Computed values

| Compound | Space group | lab value | Theory | Remark | Result |
|---|---|---|---|---|---|
| orthorhombic LaBi3S6 | Pmc2_1 | - | HSE06 | - | theoretical lowest direct bandgap 2.15 eV; theoretical band gap including spin-orbit coupling 1.58 eV |
| tetragonal Cs3In4Ga5 | I-4m2 | - | HSE06 | - | theoretical lowest direct bandgap 0.60 eV |
| cubic lithium zinc antimonide (LiZnSb) | F-43m | - | r2SCAN | - | theoretical lowest direct bandgap 1.21 eV |
| NaAl2Se3I | Cm | - | HSE06 | - | theoretical lowest direct bandgap 3.28 eV |
| ZnWO4 | P2/c | - | HSE06 | - | theoretical lowest direct bandgap 4.44 eV |
| hexagonal dicesium disulfide (Cs2S2) | P6_3/mmc | - | r2SCAN+rVV10 | - | theoretical lowest direct bandgap 2.25 eV |
| hexagonal strontium germanate (SrGeO3) | P6_3/mmc | SrGeO3 (cubic perovskite, Pm-3m): smallest direct gap = 3.5 eV | r2SCAN | - | theoretical lowest direct bandgap 2.90 eV |
| orthorhombic MgSnSeBr2 | Cmcm | - | HSE06 | - | theoretical lowest direct bandgap 3.16 eV |
| triclinic Nb2Se3Cl4 | P1 | - | HSE06 | - | theoretical lowest direct bandgap 2.29 eV |
| trigonal MgAlAsTe | P3m1 | - | HSE06 | - | theoretical lowest direct bandgap 1.34 eV |
| NaNbN2 | I-42d | - | HSE06 | - | theoretical lowest direct bandgap 3.61 eV |
| double perovskite strontium aluminum tantalate | Fm-3m | - | HSE06 | - | theoretical lowest direct bandgap 5.23 eV |
| cubic TiPtSi | F-43m | - | r2SCAN | - | theoretical lowest direct bandgap 2.06 eV |
| rhombohedral Cs2BiReO6 | R3m | - | HSE06 | - | theoretical lowest direct bandgap 3.95 eV |
| triclinic Ga2SnSiS6 | P1 | - | HSE06 | - | theoretical lowest direct bandgap 3.35 eV |
| trigonal neodymium oxide (Nd2O3) | P-3m1 | Nd2O3 (C-form, Ia-3): optical gap = 4.0 eV (film, 298 K, UV absorption edge) | r2SCAN | 4f levels left out | theoretical lowest direct bandgap 4.63 eV |